Computed values

zincblende GaAs [F-43m, cubic], -3% isotropic strain within the (001) plane; revPBE (remark: without LO-TO splitting); highest phonon wavenumber at q = 0 (without LO–TO splitting) 264 cm^-1; vs measured: unstrained GaAs (F-43m): highest zone-centre phonon 268.2 cm⁻¹ (far-infrared ellipsometry)